First-principles data

| Compound | Space group | Case | Functional | Remark | Result | measured |
|---|---|---|---|---|---|---|
| TlCuF3 | I4/mcm | (100) surface, 5.9 Å film | r²SCAN | - | mean nearest-neighbour (NN) spacing 2.028 Å; film thickness (nucleus to nucleus) 5.203 Å; shortest interatomic distance d_min 1.817 Å | - |
| TiAl | P3m1 | neutral Al interstitial, 40-atom cell | HSEsol | - | DOS near E_F (about ±0.4 eV) 0.592 states/eV per atom | - |
| SrTe | P63/mmc | (10-10) surface, 4.0 Å film | GW (G0W0@r²SCAN) | - | calculated minimum direct energy gap 4.014 eV | bulk SrTe (Fm-3m): smallest direct gap = 3.6 eV (optical spectroscopy) |
| Sc3InO | R-3m, rhombohedral | point defect S_O, substituted fraction x = 1/7 | r²SCAN | - | lattice parameter a 6.341 Å; c lattice constant 7.770 Å; average distance from the impurity site to the 6 nearest atoms 2.389 Å; volume change per atom 3.481 % | - |
| K2NiF4-type dicalcium silicate | - | (001) surface, 11.6 Å thick film | TASK | - | IP 3.8 eV | - |
| V5S4 | I4/m | Li substituting for V (7-fold site), 1 in 15 | HSE | doubtful: the average over energy may be far from the value at the Fermi level itself, and can even change the other way | DOS near E_F (about ±0.4 eV) 0.355 states/eV per atom | - |
| Pd3AuTe8 | C2/m, monoclinic | point defect Te_Pd^{0} (site 1 of 2), supercell of 36 atoms | mBEEF | - | DOS near E_F (about ±0.4 eV) 0.490 states/eV per atom | - |
| Hf4CuGa | P4/mcc, tetragonal | (101) surface, 6.1 Å thick film | BEEF-vdW | doubtful: it includes the strain energy of another functional's geometry | surface formation energy 1.9 J/m² | - |
| hexagonal germanium dioxide | - | point defect Pt_Ge, substituted fraction x = 1/9 | GGA-PBEsol | - | total magnetic moment per cell 2 μ_B; highest spin moment of any atom 0.742 μ_B | - |
| Au2AgIn2Sn | P-4m2, tetragonal | point defect Ge_Sn, substituted fraction x = 1/4 | r²SCAN | - | substitutional energy 0.5 eV | - |
| Sc5AuAl4 | P4/mmm, tetragonal | point defect V_Sc^{0} (site 3 of 3), supercell of 40 atoms | LDA | - | DOS near E_F (about ±0.4 eV) 0.639 states/eV per atom | - |
| In6P2As3Sb | P2/m, monoclinic | point defect V_P^{0}, 24-atom cell, chemical potentials of the pure elements | r²SCAN | - | defect formation enthalpy ΔH_f 0.0 eV | - |
| Sn12GeSiO16 | P3m1, trigonal | point defect V_Sn^{0} (site 1 of 4), supercell of 30 atoms | r²SCAN | - | calculated max. energy gap near E_F 1.680 eV; calculated E_LUMO − E_HOMO 0.000 eV | - |
| Co3Cu4 | R-3m, rhombohedral | - | MACE-MPA-0 (machine-learned potential) | - | Voigt–Reuss–Hill shear modulus 71.86 GPa; Hill-averaged Young's modulus 187.8 GPa; single-crystal elastic constant C11 302.8 GPa; single-crystal elastic constant C12 133.7 GPa; single-crystal elastic constant C13 78.99 GPa; single-crystal elastic constant C33 279.9 GPa | - |
| y-yttrium disilicate | - | point defect Ta_Y, substituted fraction x = 1/8 | HSE | doubtful: two programs disagree under PBEsol | highest spin moment of any atom 1.071 μ_B | - |
| Bi2Sb2S2TeSe3 | Cm | - | PET-OMat-S+D3(BJ) (machine-learned potential) | - | heat of formation -0.3 eV atom⁻¹ | - |
| FeWO4Cl | P4/nmm | sheet, 1 layer | rVV10 | not the ground state | conduction band minimum below the vacuum level 6.7 eV | - |
| orthorhombic silicon disulfide | - | point defect Li_Si, substituted fraction x = 1/12 | rVV10 | - | substitutional energy 1.7 eV | - |
| Ba2BiTaO6 | C2/m | P substituting for O (4-fold site), 1 in 18 | HSE | - | calculated max. energy gap near E_F 2.102 eV; calculated E_LUMO − E_HOMO 1.340 eV; total magnetic moment per cell 1 μ_B; highest spin moment of any atom 0.561 μ_B | Ba2BiTaO6 (R-3): band gap = 3.2 eV (film, 40 nm, optical absorption) |
| GeSi6C | R3m, rhombohedral | (11-20) surface, 5.5 Å thick film | r²SCAN+SOC | - | electron work function 5.1 eV | - |
| PdZn5 | Cmmm | (010) surface, 5.8 Å film | AM05 | - | calculated band-gap energy 0.0 eV | - |
| HfCoSi | I4/mmm, tetragonal | (100) surface, 9.2 Å thick film | LDA | - | electron work function 4.4 eV | - |
| GaAl2PSb2 | Cm, monoclinic | point defect As_P, substituted fraction x = 1/6 | GGA-PBEsol | - | substitutional energy 0.2 eV | - |
| LaPt4Zn | F-43m, cubic | point defect Ag_Pt, substituted fraction x = 1/16 | rVV10 | - | DOS near E_F (about ±0.4 eV) 0.396 states/eV per atom | - |
| LaAg9Zn3 | P-1 | Pb substituting for Ag (10-fold site), 1 in 18 | N12 | - | DOS near E_F (about ±0.4 eV) 0.413 states/eV per atom | - |
| Bi2Te2Se | Cm, monoclinic | - | SevenNet-0+D3(BJ) (machine-learned potential) | - | volume 32 Å³ per atom | - |
| MnS6F2 | C2/m | - | HSE06+D3 | not the ground state | average interlayer spacing 5.474 Å | - |
| Ba3Zn4Ge2 | C2/m, monoclinic | point defect V_Ge^{0}, supercell of 27 atoms | HSEsol+SOC | doubtful: the average over energy may be far from the value at the Fermi level itself, and can even change the other way | DOS near E_F (about ±0.4 eV) 0.517 states/eV per atom | - |
| Ba3La4O9 | R3, rhombohedral | point defect P_O (site 3 of 3), substituted fraction x = 1/18 | GGA-PBEsol | - | total magnetic moment per cell 1 μ_B; highest spin moment of any atom 0.582 μ_B | - |
| NbAuAl | P63/mmc, hexagonal | point defect V_Nb^{0}, supercell of 36 atoms | GGA-PBEsol | - | DOS near E_F (about ±0.4 eV) 0.694 states/eV per atom | - |
| TaMo3Ge4Si4 | Pm, monoclinic | point defect V_Si^{0} (next to 3 Ge, 3 Mo, 2 Si and 2 Ta), supercell of 24 atoms | HSE | - | DOS near E_F (about ±0.4 eV) 0.303 states/eV per atom | - |
| Ti3Se | Cmcm, orthorhombic | (010) surface, 4.7 Å thick film | GGA-PBEsol | - | surface formation energy 2.1 J/m² | - |